| compound | space group | case | method | remark | result | expt. |
|---|---|---|---|---|---|---|
| CaMgVI6 (calcium magnesium vanadium iodide) | P312, no. 149 | +1% biaxial strain in the (0001) plane | rVV10 | - | net magnetic moment μ 0.33 μ_B/atom | - |
| CrNi2 | Cmcm | - | SevenNet-0 (machine-learned potential) | without LO-TO splitting | highest-frequency Γ mode without LO–TO splitting 290 cm-1 | - |
| Ga2InB2Sb5 | R3m, no. 160 | at 1.5 GPa | r2SCAN meta-GGA | - | lattice parameter a 4.104 Å; c 51.43 Å; ρ_calc 5.876 g/cm³; nearest-neighbor distance averaged over all atoms 2.441 Å; mean first-shell distance at the Sb site 2.501 Å | - |
| Y2In3Ga3N8 (yttrium indium gallium nitride) | P3m1, no. 156 | - | r2SCAN meta-GGA | - | calculated direct band gap 0.900 eV | - |
| ZnAgCuSiS4 | I-4, no. 82 | - | r2SCAN meta-GGA | without LO-TO splitting | highest-frequency Γ mode without LO–TO splitting 496 cm-1 | - |
| Zn2CsBO3Cl2 | R32, no. 155 | -1% biaxial strain in the (0001) plane | HSE06 hybrid DFT | - | calculated band-gap energy 5.53 eV | - |
| RbSi2N2I3 | Pmmn, no. 59 | - | HSE03 | - | calculated band-gap energy 0.00 eV | - |
| spinel Ga2ZnO4 | Fd-3m, no. 227 | - | r2SCAN+D3(BJ)-ATM | without LO-TO splitting | highest-frequency Γ mode without LO–TO splitting 715 cm-1 | highest zone-centre phonon = 714 cm⁻¹ (Raman) |
| ScIn3O6 (scandium indium oxide) | Pmn2_1, no. 31 | - | GW (G0W0@r2SCAN) | - | calculated band-gap energy 2.74 eV | - |
| Li5HF4 | R-3m, no. 166 | +1% biaxial strain in the (0001) plane | r2SCAN meta-GGA | - | atomic volume 8.1 Å³/atom | - |
| RuB2-type OsB2 | - | -1% biaxial strain in the (001) plane | r2SCAN meta-GGA | - | atomic volume 9.0 Å³/atom | unstrained OsB2 (Pmmn): volume = 9.18 Å³/atom (diffraction) |
| defect chalcopyrite Ga2MnSe4 | - | - | v2-sregTM | - | net magnetic moment μ 0.71 μ_B/atom | - |
| CaGeN | P4/nmm, no. 129 | +1% uniaxial strain along [001] | mTASK | - | DOS near E_F (about ±0.2 eV) 0.151 states/eV per atom | - |
| Al2In3AsSb4 | R3m, no. 160 | at 4.5 GPa | SevenNet-l3i5 (machine-learned potential) | without LO-TO splitting | highest-frequency Γ mode without LO–TO splitting 367 cm-1 | - |
| monoclinic RbCN | - | - | DFT (PBEsol) | - | transverse wave speed c_T in a polycrystalline solid 0.951 km s⁻¹; Θ_D (elastic) 108.1 K | - |
| ordered CdS0.8Se0.2 | R3m, no. 160 | - | DFT (PBEsol) | - | atomic volume 25.4 Å³/atom | - |
| Zr-Ta-Ga compound ZrTaGa | P4/nmm, no. 129 | - | DFT-LDA | - | atomic volume 18.1 Å³/atom | - |
| In4AlGaP2Sb4 | P1 | - | r2SCAN meta-GGA | - | average distance d_avg from Ga to the 4 nearest atoms 2.588 Å | - |
| V-Ir-Zn compound VIr2Zn | P4/mmm, no. 123 | - | HSE06 hybrid DFT | - | B_0 231 GPa | - |
| Sc-Ag-Al-Ga compound Sc4Ag4Al3Ga | Imm2, no. 44 | - | r2SCAN meta-GGA | - | average distance d_avg from Al to the 3 nearest atoms 2.593 Å | - |
| ZnMgGe2As4 | Pc, no. 7 | - | M06-SX | - | calculated direct band gap 1.399 eV | - |
| TiCdAg2S2Se2 | Fmm2, no. 42 | - | SevenNet-l3i5 (machine-learned potential) | - | atomic volume 25.9 Å³/atom | - |
| Hf2Sn | P63/mmc | - | WC | doubtful | DOS near E_F (about ±0.2 eV) 0.419 states/eV per atom | - |
| Sc-Mo-Cr compound ScMoCr4 | F-43m, no. 216 | - | AM05+SOC | - | DOS near E_F (about ±0.2 eV) 0.689 states/eV per atom | - |